Simulation summary

FeCoPtNi intermetallic (space group Pmmm), uniaxially strained by -0.8% along [001] | EAM (force field) | volume per atom: 11.7 Å³/atom
platinum iridium germanide (PtIrGe2) (space group Pmc21), biaxial ε∥ = -1.6%, (001) plane | DFT-PBEsol | volume per atom: 15.4 Å³/atom
wurtzite InP (space group P63mc) | DFT (LDA) | volume per atom: 24.9 Å³/atom [experimental value: InP (F-43m): volume 25.03 Å³/atom (diffraction)]
Ge3N4 (space group I-43d), biaxial ε∥ = +1.5%, (111) plane | PET-OMAD-S (machine-learned potential) | volume per atom: 11.5 Å³/atom
indium aluminum nitride (InAlN2) (space group R-3m) | DFT (r2SCAN) | volume per atom: 10.4 Å³/atom
2H-SiC (space group P63mc) | DFT (r2SCAN) | volume per atom: 10.3 Å³/atom [experimental value: volume 10.34 Å³/atom (diffraction)]
cubic BaCl2 (space group Fm-3m) | DFT-PBEsol | volume per atom: 31.4 Å³/atom [experimental value: volume 32.95 Å³/atom (diffraction)]
cadmium zinc oxide (CdZnO2) (space group P3m1), under 20 GPa | PET-OMAD-S (machine-learned potential) | volume per atom: 12.1 Å³/atom
CsCl-type RuSi (space group Pm-3m), -2% uniaxial strain along [110] | PET-MAD-S 1.6 (machine-learned potential) | volume per atom: 12.3 Å³/atom
tantalum tungsten molybdenum nitride (Ta2W2MoN5) (space group C2), under 4 GPa | DFT-PBEsol | volume per atom: 10.2 Å³/atom
Nb3Zr2C2N3 (space group R3m), biaxial ε∥ = +1%, (11-20) plane | PET-OMat-S (machine-learned potential) | volume per atom: 11.8 Å³/atom
YTiCo11 intermetallic (space group Imm2) | DFT-PBE | volume per atom: 12.4 Å³/atom